Computed values

W₂Ta (space group I4/mmm, No. 139) was studied in PBE+SOC, where its volume per atom equals 17 Å³ per atom.
Experiment gives BP (F-43m) a volume of 11.68 Å³/atom (diffraction). Within PBE+D3(BJ), wurtzite BP is found to have a volume per atom of 11 Å³ per atom.
Within MACE-MPA-0+D3(BJ) (machine-learned potential), GaBP₂ (space group P3m1, No. 156) is found to have a volume per atom of 15 Å³ per atom.
ordered Ta₀.₅Nb₀.₅C (space group P6̄m2, No. 187) was studied in PBEsol, where its volume per atom equals 13 Å³ per atom.
Within PBEsol, KCdAs (space group P4/nmm, No. 129) is found to have a volume per atom of 27 Å³ per atom.
When CdO (Fm-3m) is measured, the volume is 12.94 Å³/atom (diffraction). Within PBEsol, wurtzite CdO is found to have a volume per atom of 16 Å³ per atom.
In experiments on BaF2 (Fm-3m), the volume is 19.86 Å³/atom (diffraction). cubic BaF₂ was studied in PBEsol, where its volume per atom equals 20 Å³ per atom.
Within PBE, ordered Zn₀.₇₅Hg₀.₂₅Te (space group P4̄3m, No. 215) is found to have a volume per atom of 31 Å³ per atom.